DFT results

crystal  space group  case  method  cell volume per atom [Å³/atom]  lab value
Bi2SeSTe  Cm  -  SevenNet-l3i5+D3(BJ) (machine-learned potential)  29.1  -
ScIr<sub>3</sub>Al<sub>2</sub>  P4/mmm  -  vdW-DF-C09  14.4  -
FrNiH  Cmcm  -  PET-MAD-S 1.6 (machine-learned potential)  24.6  -
HfSSe  P3m1  biaxial ε<sub>∥</sub> = +2%, (0001) plane  rVV10  24.9  -
Ge<sub>2</sub>Si  I-4m2  -  GFN1-xTB (tight binding)  23.5  -
LaNiSb  F-43m  -  DFT-LDA  22.5  -
La<sub>2</sub>PdZnAs<sub>2</sub>O<sub>2</sub>  P-4m2  biaxial ε<sub>∥</sub> = +0.8%, (110) plane  MACE-MPA-0 (machine-learned potential)  18.6  -
MgGa<sub>2</sub>Ge  P4/mmm  -  DFT (PBEsol)  18.0  -
CdO (cadmium monoxide)  I4/m  -  HSE06 hybrid DFT  19.3  CdO (Fm-3m): volume = 12.95 Å³/atom (diffraction)
CoSn<sub>2</sub> (cobalt distannide)  Fm-3m  biaxial ε<sub>∥</sub> = +0.5%, (001) plane  SCAN+rVV10  19.1  unstrained CoSn2 (I4/mcm): volume = 18.42 Å³/atom (diffraction)
Hg<sub>3</sub>SeTe<sub>2</sub>  I-4m2  -  DFT (PBEsol)  32.6  -
MgHg<sub>2</sub>ZnTeS<sub>3</sub>  Cm  -  r2SCAN meta-GGA  25.6  -
MoSe<sub>2</sub> (molybdenum(IV) selenide)  Pa-3  -  r2SCAN meta-GGA  20.8  -
CdHgZn<sub>5</sub>Se<sub>7</sub>  R3m  -  CAM-B3LYP  24.9  -
ordered Ta<sub>0.5</sub>Nb<sub>0.5</sub>N  Pmma  -  PET-OMat-S (machine-learned potential)  10.8  -
Li<sub>2</sub>SnO<sub>3</sub> (lithium metastannate)  Cmmm  -  r²SCAN+D3(BJ)-ATM  10.2  -
Ta2NbSi  Ama2  -  r²SCAN+rVV10  16.4  -
FeSi-type PdGa  -  -  PET-OMat-S (machine-learned potential)  15.3  volume = 14.68 Å³/atom (295 K, diffraction)
ZrNbAs  I4/mmm  biaxial ε<sub>∥</sub> = -1.6%, (001) plane  HSE06 hybrid DFT  17.8  -
ZrAl3-type Pd<sub>3</sub>In  I4/mmm  biaxial ε<sub>∥</sub> = +1%, (100) plane  HSE06 hybrid DFT  16.1  -
CsRbCaFI<sub>3</sub>  Imm2  -  r2SCAN meta-GGA  40.0  -
Ag3GeS4  I-42m  -  rev-vdW-DF2  22.8  -
AgGaSe<sub>2</sub> (silver selenogallate)  R-3m  -  optB88-vdW  24.6  AgGaSe2 (I-42d): volume = 24.26 Å³/atom (diffraction)
WFe<sub>2</sub>Ni  I4/mmm  -  AM05  11.5  -